Formula, Space group, System, experiment, Method, Remark, Result
Rh₃Cu₃S₈, R3̄m, "neutral rhodium antisite on the copper site (RhCu) (4-fold site), simulation box of 28 atoms", -, PBEsol+DMFT, -, largest lasting moment of a d shell in the paramagnet 0.127 μB; largest instantaneous moment of a d shell 1.320 μB
Y₆LaSbO₁₂, R3̄, -, -, SevenNet-0 (machine-learned potential), -, shear modulus (Hill average) 45.56 GPa; Young's modulus (Hill average) 121.8 GPa; elastic constant C11 184.2 GPa; elastic constant C12 86.79 GPa; elastic constant C13 100.3 GPa; elastic constant C33 176.5 GPa
MgPSe₃, R3̄, "two-dimensional structure, 3L", -, HSE06+D3, doubtful: two programs disagree under rVV10, mean electron mass 0.40 m_e
HfFePtAl, F4̄3m, -, -, MACE-MPA-0 (machine-learned potential), -, lowest optical phonon at the zone centre (negative if imaginary) 131.6 cm⁻¹
Ti₂ZrMoSe₈, C2/m, -, -, PBEsol+DMFT, -, largest lasting moment of a d shell in the paramagnet 1.186 μB; largest instantaneous moment of a d shell 2.102 μB
IrIn₂, Fm3̄m, -, -, r²SCAN, -, lattice constant a 6.353 Å; density 10.93 g/cm³; mean distance to the nearest neighbour 2.751 Å; shortest distance between two atoms 2.751 Å
vanadium digermanide, I4/mmm, "neutral oxygen at an interstitial site (Oᵢ), simulation box of 27 atoms", -, r²SCAN, -, largest shift of a host atom 0.295 Å
Sc₃P, Pnma, "neutral vacant phosphorus site (VP), simulation box of 32 atoms", -, LDA, -, density of states within about 0.4 eV of the Fermi level 1.229 states/eV per atom
(001) PdAu₆In₂ surface, C2/m, 8.0 Å thin film, -, LDA, doubtful: it includes the strain energy of another functional's geometry, surface energy 1.53 J/m2
(110) AuAg₅ surface, P4/mmm, 8.2 Å thin film, -, PBEsol, doubtful, density of states within about 0.2 eV of the Fermi level 0.305 states/eV per atom
TiIrAl₅, P4/mmm, "substitutional ruthenium impurity at the iridium site (RuIr), 1 of 4 replaced", -, r2SCAN+SOC, -, density of states within about 0.4 eV of the Fermi level 0.385 states/eV per atom
Li₄ZnN₂, R3̄m, -, -, GW (G0W0 from PBEsol), -, calculated band gap 2.00 eV
fergusonite gadolinium orthoniobate, -, "substitutional iridium impurity at the niobium site (IrNb), 1 of 4 replaced", "undoped GdNbO4 (monoclinic fergusonite, C2/c): band gap = 4.93 eV (powder, UV-vis diffuse reflectance)", HSE06, doubtful, calculated widest gap near the Fermi level 1.571 eV
BeCN₂, I4̄m2, -, -, PBEsol, -, volume 9.4 Å³/atom
ordered Mg₀.₅Zn₀.₅S₀.₅Se₀.₅, Pm, -, -, evGW@r2SCAN, -, calculated band gap 4.04 eV
SrIn₂N₂, P6₃/mmc, -, -, LDA, doubtful: it includes the strain energy of another functional's geometry, energy of formation -0.73 eV/atom